IrIn3 (Pnma), (100) surface, 11.2 Å film; HSE06; calculated electronic band gap: 0.00 eV [measured: bulk IrIn3 (P42/mnm): band gap = 0 eV (metallic, no gap)]
AgCu5 (Cmmm), (010) surface, 10.9 Å film; PBEsol; work function Φ: 4.68 eV
Mo2BC (Cmcm); PBEsol; electronic density of states near the Fermi level (within about 0.2 eV): 0.364 states/eV per atom
Pt3SSe9Sn2 (P3m1); HISS; calculated gap between the highest occupied and lowest unoccupied levels: 0.159 eV
BaO4U (Pbcm), neutral fluorine interstitial defect, supercell size: 24 atoms, reference: pure elements; r2SCAN (remark: doubtful: it includes the strain energy of another functional's geometry); defect formation enthalpy ΔHf: -1.02 eV
Ca2BN2F (Pnma), Si substituting for B, 1 in 8; r²SCAN+rVV10; energy of substitution: 3.14 eV
rutile O2Ti (P4_2/mnm), rhodium incorporated on the titanium sublattice, on 1 of 16 sublattice sites; HISS (remark: doubtful); calculated largest eigenvalue gap in the neighborhood of the Fermi level: 2.512 eV [measured: undoped O2Ti (rutile, P42/mnm): band gap = 3.0 eV (direct)]
Ta4W5 (P-3m1); HSE06 (remark: doubtful: it includes the strain energy of another functional's geometry); formation enthalpy: -0.11 eV/atom